formula; symmetry; experimental value; method; average volume per atom [A^3/atom]
Hg3 S2 Se1; P6_3mc; -; PBEsol; 26
Mg2 O8 Zr3; C2/m; -; SevenNet-0 (machine-learned potential); 13
Al1 Os6 Si1; P4/mmm; -; HSE06; 14
Cu2 In6 La1 Y1; Amm2; -; PBEsol; 23
Al3 Co2 Mg1; P4/mmm; -; LDA; 13
Nb3 Ru1; Fm-3m; -; r2SCAN+SOC; 17
Fe1 In2 Mn1; P4/mmm; -; r2SCAN; 17
HfO2; C2/m; HfO2 (P21/c): volume 11.53 Å³/atom (diffraction); PET-OMat-S (machine-learned potential); 15